Calculated properties

crystal & space group & case & functional & remark & result & experimental value \\
\hline
Ge3Si5 & P-4m2 & - & GFN1-xTB (tight binding) & - & volume 22.8 Å³/atom & - \\
columbium carbide (NbC) & P6_3/mmc & same cell size and shape as NbN & r²SCAN & doubtful & mean Fermi velocity 4.506 10⁵ m/s & - \\
YCuAs2 & P4/nmm & - & GGA-PBEsol & - & lattice constant a 3.867 Å; lattice constant c 9.697 Å; density 6.925 g/cm³; mean distance to the nearest neighbour 2.650 Å & a = 3.888, c = 9.881 Å (293 K, diffraction) \\
NbTaMo2 & Fm-3m & on the lattice of NbWMo2 & GGA-PBEsol & - & density of states within about 0.2 eV of the Fermi level 0.565 states/eV per atom; Drude plasma energy (mean over directions) 8.514 eV; resistivity times mean free path, ρλ (mean over directions) 6.275 10⁻¹⁶ Ω m² & - \\
zinc monoxide (ZnO) & - & at 4 GPa & PBEsol on HSE06 bands with spin–orbit coupling & - & electron mobility at 300 K (mean over directions) 285.8 cm²/(V s); electron mobility at 300 K (in the basal plane) 310.7 cm²/(V s); electron mobility at 300 K (along c) 236.0 cm²/(V s) & ZnO (P63mc) at ambient pressure: electron mobility 150 cm²/(V s) (in the basal plane); ZnO (wurtzite, P63mc) at ambient pressure: electron mobility 170 cm²/(V s) (single crystal, along c, 300 K, Hall mobility); ZnO (zincite, P63mc) at ambient pressure: electron mobility 200 cm²/(V s) (lattice mobility) \\
Hf2TiC3 & P-3m1 & - & vdW-DF-cx & - & density of states within about 0.2 eV of the Fermi level 0.146 states/eV per atom & - \\
BiIn2 & Fm-3m & same cell size and shape as AuIn2 & LDA & - & mean Fermi velocity 8.330 10⁵ m/s & - \\
VNbCN & Pmm2 & - & r²SCAN & - & volume 10.0 Å³/atom & - \\
BN & Fmm2 & at 2 GPa & GFN1-xTB (tight binding) & - & calculated band gap 3.60 eV & BN (hexagonal, P63/mmc) at ambient pressure: band gap 5.97 eV (single crystal) \\
Sc2InN3 & I4/mmm & (001) in-plane biaxial strain of -0.75% & LDA & doubtful & electron effective mass 0.26 m_e & - \\
LaIn3 & Pm-3m & - & GGA-PBEsol & - & density of states within about 0.2 eV of the Fermi level 0.527 states/eV per atom; Drude plasma energy (mean over directions) 5.823 eV; resistivity times mean free path, ρλ (mean over directions) 11.75 10⁻¹⁶ Ω m² & - \\
rock salt calcium monoselenide & - & - & GGA-PBEsol & - & elastic constant C44 27.31 GPa; Poisson's ratio (Hill average) 0.227; longitudinal speed of sound in a polycrystal 5.023 km/s; transverse speed of sound in a polycrystal 2.984 km/s; elastic Debye temperature 335.4 K & - \\
PtCu3 & Pm-3m & - & GGA-PBE & doubtful & density of states within about 0.2 eV of the Fermi level 0.458 states/eV per atom; mean Fermi velocity 5.215 10⁵ m/s & - \\
L12 ScGa3 & Pm-3m & (111) in-plane biaxial strain of -2.25% & PET-OMAD-S (machine-learned potential) & without LO-TO splitting & highest zone-center phonon 270 cm-1 & - \\
W3Nb2 & R-3m & - & GGA-PBEsol & - & resistivity at 300 K 4.9 μΩ cm & - \\
ordered ZnS0.5Se0.5 & P-4m2 & (001) in-plane biaxial strain of +4.5% & PBE+D3(BJ) & - & volume 21.6 Å³/atom & - \\